{"formula": "orthorhombic GdAlO3", "xc": "LAK", "spin moment at the Gd site [μ_B]": 6.92, "expt.": "ordered moment = 6.1 μB (for Gd, below 0.83 of the Néel temperature, neutron diffraction)"}
{"formula": "monoclinic cesium indium telluride (CsInTe2)", "sg": "C2/c, monoclinic", "xc": "r²SCAN+rVV10", "atomic volume [Å3/atom]": 43, "expt.": "volume = 42.56 Å³/atom (293 K, diffraction)"}
{"formula": "Er3Al5O12 garnet", "xc": "r²SCAN+D4", "a [Å]": 11.905, "expt.": "a = 11.962 Å (garnet)"}
{"formula": "zircon-type YCrO4", "xc": "PBE+D3", "remark": "D3 may have made this false", "formation energy from the elements [eV atom⁻¹]": -2.7}
{"formula": "rhodochrosite (MnCO3)", "sg": "R-3c", "xc": "BLYP", "spin moment at the Mn site [μ_B]": 4.23, "expt.": "ordered moment = 5 μB (calcite, for Mn)"}
{"formula": "trigonal calcium zinc nitride (CaZn2N2)", "sg": "P-3m1, trigonal", "xc": "PBE+D3", "atomic volume [Å3/atom]": 12}
{"formula": "monoclinic Na2In2GeS6", "sg": "Cc, monoclinic", "xc": "DFT (PBE)", "a [Å]": 12.264, "b-axis lattice constant [Å]": 8.059, "cell parameter along the c axis [Å]": 12.550, "unit cell parameter beta [degrees]": 108.51, "expt.": "a = 12.165, b = 7.821, c = 12.236 Å (single crystal, 293 K, single-crystal X-ray diffraction, on the paper's own axes)"}
{"formula": "cubic CsPbCl3", "xc": "HSE06, corrected for spin-orbit coupling", "formation energy from the elements [eV atom⁻¹]": -1.6}
{"formula": "gamma-CuBr", "sg": "F-43m, cubic", "case": "structure relaxed at the r²SCAN level", "xc": "CAM-B3LYP", "computed direct gap E_g^dir [eV]": 5.08, "expt.": "band gap = 3.08 eV (cubic (Td), single crystal, direct)"}
{"formula": "monoclinic Na2B8O13", "sg": "P21/c, monoclinic", "xc": "optB88-vdW", "computed direct gap E_g^dir [eV]": 5.56}
{"formula": "rhombohedral AgTaO3", "sg": "R3c, rhombohedral", "xc": "r²SCAN+rVV10", "formation energy from the elements [eV atom⁻¹]": -2.3}
{"formula": "monoclinic sodium barium copper sulfide (NaBa2Cu3S5)", "sg": "C2/m, monoclinic", "xc": "rVV10", "formation energy from the elements [eV atom⁻¹]": -1.1}
{"formula": "Mg2Si", "sg": "Fm-3m", "xc": "BEEF-vdW", "remark": "without LO-TO splitting", "ω_max(Γ) [cm-1]": 275, "expt.": "highest zone-centre phonon = 266.9 cm⁻¹ (300 K, infrared-active TO mode)"}
{"formula": "CuP2", "sg": "P21/c", "xc": "revPBE", "a [Å]": 5.849, "b-axis lattice constant [Å]": 4.863, "cell parameter along the c axis [Å]": 7.602, "unit cell parameter beta [degrees]": 112.55, "expt.": "a = 5.8, b = 4.806, c = 7.526 Å (X-ray diffraction, on the paper's own axes)"}
{"formula": "HgIn2S4 thiospinel", "xc": "r²SCAN+D3", "a [Å]": 10.890, "expt.": "a = 10.812 Å"}
{"formula": "rock-salt TiN", "sg": "Fm-3m, cubic", "xc": "MS2", "formation energy from the elements [eV atom⁻¹]": -1.8, "expt.": "formation enthalpy = -337.86 kJ/mol (298 K)"}
{"formula": "monoclinic thallium telluride (Tl2Te3)", "sg": "Cc, monoclinic", "xc": "r²SCAN+rVV10", "computed band gap [eV]": 0.5, "expt.": "Tl2Te3 (C2/c): band gap = 0.7 eV (single crystal, conductivity and Hall effect)"}
{"formula": "matlockite-type BiOI", "xc": "PET-OMat, harmonic, on a structure that the potential relaxed and DFT didn't", "remark": "without LO-TO splitting", "ω_max(Γ) [cm-1]": 445}
{"formula": "thenardite (Na2SO4)", "sg": "Fddd", "case": "on the r2SCAN structure", "xc": "r²SCAN with independent particles and HSE06's gap, where absorption reaches 1 per μm", "computed optical bandgap [eV]": 8.43}
{"formula": "D022 VAl3", "xc": "r²SCAN-L", "a [Å]": 3.735, "cell parameter along the c axis [Å]": 8.217, "expt.": "a = 3.777, c = 8.324 Å (powder X-ray diffraction)"}
{"formula": "β-LiGaO2", "xc": "HSE06+D3", "a [Å]": 5.355, "b-axis lattice constant [Å]": 6.279, "cell parameter along the c axis [Å]": 4.951, "expt.": "a = 5.406, c = 5.013 Å (on the paper's own axes)"}
{"formula": "rock-salt YbSe", "xc": "optB88-vdW", "orientation-averaged shear modulus G [GPa]": 40.9, "effective isotropic Young modulus Y [GPa]": 98.4, "Poisson's ratio (polycrystalline average)": 0.204, "C11 [GPa]": 145, "C12 [GPa]": 10.8, "C13 [GPa]": 10.8}
{"formula": "elpasolite Cs2AgBiBr6", "xc": "DFT (PBE)", "atomic volume [Å3/atom]": 38}
{"formula": "rock-salt AgBr", "sg": "Fm-3m, cubic", "xc": "r²SCAN+rVV10", "highest phonon frequency as q → 0 including the nonanalytic term [cm-1]": 133, "longitudinal optical phonon frequency at the Γ point [cm-1]": 133, "expt.": "zone-centre LO phonon = 133 cm⁻¹"}
{"formula": "orthorhombic intermetallic Mg2Cu", "sg": "Fddd, orthorhombic", "xc": "r2SCAN meta-GGA", "cohesive energy (E_c) [eV atom⁻¹]": 2.53}
{"formula": "spinel CdCr2Se4", "sg": "Fd-3m", "xc": "B3LYP", "computed direct gap E_g^dir [eV]": 1.95, "expt.": "optical gap = 1.32 eV (spinel, absorption edge)"}
{"formula": "MAX-phase Ti2AlN", "xc": "HSEsol", "formation energy from the elements [eV atom⁻¹]": -1.3}
{"formula": "spinel Co3S4", "xc": "r²SCAN-L", "computed direct gap E_g^dir [eV]": 0.40}
{"formula": "half-Heusler ErPdSb", "xc": "r²SCAN+D3", "bulk modulus B_0 [GPa]": 105}
{"formula": "monoclinic lithium nitride (LiN3)", "sg": "C2/m, monoclinic", "xc": "revPBE+D3", "bulk modulus B_0 [GPa]": 41, "expt.": "bulk modulus = 19.1 GPa (equation of state)"}
{"formula": "Nowotny–Juza LiZnP", "xc": "BLYP", "formation energy from the elements [eV atom⁻¹]": -0.6}
{"formula": "rutile ZnF2", "sg": "P42/mnm", "xc": "HSE06 hybrid DFT", "atomic volume [Å3/atom]": 12, "expt.": "volume = 11.56 Å³/atom (293 K, diffraction)"}